Computed values

Hf3 O16 V4 in P-1, NM calculation by r2SCAN+U → cell volume per atom 11.1 Å3/atom
Al1 Ga1 Rb2 Sn4 in P21 by DFT-r2SCAN → cell volume per atom 30.6 Å3/atom
Zn4Sn3TaN8 in Cm by DFT-r2SCAN → cell volume per atom 13.5 Å3/atom
C3 O1 Ta2 Ti2 in R-3m by DFT-r2SCAN → cell volume per atom 10.6 Å3/atom
Ba2 Bi1 O6 Pb1 in R-3 by r2SCAN+rVV10 → cell volume per atom 16.0 Å3/atom
As2TeSe2 in C2/m by r2SCAN+rVV10 → cell volume per atom 26.1 Å3/atom
B2 O4 Sr1 in C2 by DFT-r2SCAN → cell volume per atom 12.3 Å3/atom [experiment: B2 O4 Sr1 (Pbcn): volume 12.26 Å³/atom (293 K, diffraction)]
Cr2 Pt1 Se6 in P-31m by r2SCAN+rVV10 → cell volume per atom 20.7 Å3/atom
Mg4 N4 Ti1 in P-1 by DFT-r2SCAN → cell volume per atom 11.9 Å3/atom
Pb1 Ra1 Sr2 Te4 in Pmmm by DFT-r2SCAN → cell volume per atom 39.7 Å3/atom
Ca2 Fe1 H6 Pd1 in Fm-3m by DFT-r2SCAN → cell volume per atom 9.3 Å3/atom
Ir2 Os1 Ti1 in P4/mmm by DFT-r2SCAN → cell volume per atom 14.3 Å3/atom
Ba4In8AsP7 in P3m1 by r2SCAN+rVV10 → cell volume per atom 28.0 Å3/atom
Ac1 O19 Ta7 in P1 by DFT-HSE06 → cell volume per atom 13.6 Å3/atom
Al6 Ca6 Ga6 Hf6 La6 O48 Sb1 Sc1 in P1 by DFT-r2SCAN → cell volume per atom 12.9 Å3/atom
NaPrCd2S4 in P-3m1 by DFT-r2SCAN → cell volume per atom 25.3 Å3/atom
PbMoO4 in I41/amd by DFT-r2SCAN → cell volume per atom 17.1 Å3/atom [experiment: PbMoO4 (I41/a): volume 14.88 Å³/atom (diffraction)]
ordered Ge0.2Si0.8C in Imm2 by DFT-r2SCAN → cell volume per atom 10.6 Å3/atom
HgTiO3 in R-3c by r2SCAN+rVV10 → cell volume per atom 11.3 Å3/atom
CdAsP in I212121 by DFT-r2SCAN → cell volume per atom 23.8 Å3/atom
MgZr2Te3 in R-3m by DFT-r2SCAN → cell volume per atom 24.9 Å3/atom
VWO5 in P-1 by r2SCAN+U → cell volume per atom 11.0 Å3/atom
Co1 Fe2 Pt1 in P4/mmm by DFT-r2SCAN → cell volume per atom 12.7 Å3/atom
Ni1 O9 P2 W1 in Pnma by r2SCAN+U → cell volume per atom 13.2 Å3/atom